Computed values

Sr<sub>2</sub>NbSnO<sub>6</sub> (space group P4/mmm)
functional: SevenNet-0 (machine-learned potential)
shear modulus (Hill average): 69.87 GPa
Young's modulus (Hill average): 179.8 GPa
elastic constant C11: 275.4 GPa
elastic constant C12: 65.07 GPa
elastic constant C13: 76.53 GPa
elastic constant C33: 276.3 GPa

InGaN<sub>2</sub> (space group Cm), (010) biaxial strain, ε = -1.2%
functional: HSE06@PBE
calculated band gap: 1.69 eV
experiment: In0.5Ga0.5N (alloy, wurtzite, P63mc): band gap = 1.75 eV (film, 295 K, optical absorption)